{"formula": "thallium(I) oxide", "sg": "R-3m, rhombohedral", "xc": "LDA (VWN)", "theoretical direct gap Eg,dir [eV]": 0.566}
{"formula": "(10-10) Pb2SnSeTe2 surface", "sg": "P-3m1, trigonal", "case": "t_film = 11.8 Å", "xc": "DFT-LDA", "theoretical direct gap Eg,dir [eV]": 0.281}
{"formula": "(100) θ-alumina surface", "case": "t_film = 22.9 Å", "xc": "DFT-LDA", "theoretical direct gap Eg,dir [eV]": 4.560, "observed": "bulk Al2O3 (R-3c): band gap 8.8 eV"}
{"formula": "Ga4AlP5", "sg": "Imm2", "xc": "PBE+D3", "theoretical direct gap Eg,dir [eV]": 1.772}
{"formula": "(110) zinc-blende gallium arsenide surface", "sg": "F-43m, cubic", "case": "t_film = 18.4 Å", "xc": "DFT (PBEsol)", "theoretical direct gap Eg,dir [eV]": 0.871, "observed": "bulk GaAs (F-43m): band gap 1.42 eV (300 K, bulk)"}
{"formula": "boron nitride", "sg": "P-6m2, hexagonal", "case": "sheet, 1-layer-thick film", "xc": "HSE06@PBE", "theoretical direct gap Eg,dir [eV]": 6.115, "observed": "BN (hexagonal (h-BN), P63/mmc): smallest direct gap 6.4 eV (film, 300 K, photocurrent spectroscopy)"}
{"formula": "Sn2GeSeTe2", "sg": "P3m1, trigonal", "xc": "GLLB-SC", "theoretical direct gap Eg,dir [eV]": 0.703}
{"formula": "SrH2", "case": "(001) film, about 14 Å thick, with Cl for the outermost H", "xc": "DFT (PBEsol)", "theoretical direct gap Eg,dir [eV]": 3.383}
{"formula": "(101) cadmium indium selenide surface", "sg": "I-42m, tetragonal", "case": "t_film = 15.9 Å", "xc": "DFT (PBEsol)", "theoretical direct gap Eg,dir [eV]": 0.771, "observed": "bulk CdIn2Se4 (P-42m): smallest direct gap 1.72 eV (photocurrent spectral response in a photoelectrochemical cell)"}
{"formula": "(110) diamond cubic silicon surface", "sg": "Fd-3m, cubic", "case": "9.7 Å thick hydrogen-passivated film", "xc": "HSE06 hybrid DFT", "theoretical direct gap Eg,dir [eV]": 1.742, "observed": "bulk Si (Fd-3m): smallest direct gap 3.5 eV (298 K, at zone centre)"}
{"formula": "(11-20) wurtzite cadmium sulfide surface", "sg": "P63mc, hexagonal", "case": "t_film = 8.4 Å", "xc": "HSE06 hybrid DFT", "theoretical direct gap Eg,dir [eV]": 2.822, "observed": "bulk CdS (P63mc): band gap 2.42 eV (bulk)"}
{"formula": "(001) stannous fluoride surface", "sg": "P41212, tetragonal", "case": "t_film = 10.6 Å", "xc": "HSE03", "theoretical direct gap Eg,dir [eV]": 4.118}